## TaInCd2N4 in I-4
hybrid DFT (HSE06) results
calculated band gap: 2.0 eV

## Ta2Zr2O9 in Pm
hybrid DFT (HSE06) results
calculated band gap: 3.9 eV

## SnS in R-3m
r2SCAN+rVV10 results
calculated band gap: 0.5 eV
measured: SnS (Pnma): band gap 1.08 eV (300 K, optical absorption)

## TbTlF4 in P3m1
DD-r2SCANH results
remark: 4f levels left out
calculated band gap: 6.7 eV

## RuMoSi in Pnma
DFT (r2SCAN) results
calculated band gap: 0.0 eV

## smirnite (Bi2O5Te)
DD-r2SCANH with spin-orbit coupling results
calculated band gap: 3.6 eV
measured: band gap 3.21 eV

## AuCu2AgDy4Sr4Te6Se6 in Pm
hybrid DFT (HSE06) results
remark: 4f levels left out
calculated band gap: 1.1 eV

## wolframite-type NbScO4 in P2/c
hybrid DFT (HSE06) results
calculated band gap: 5.2 eV
measured: band gap 4.8 eV (monoclinic wolframite-type, powder, UV-vis diffuse reflectance)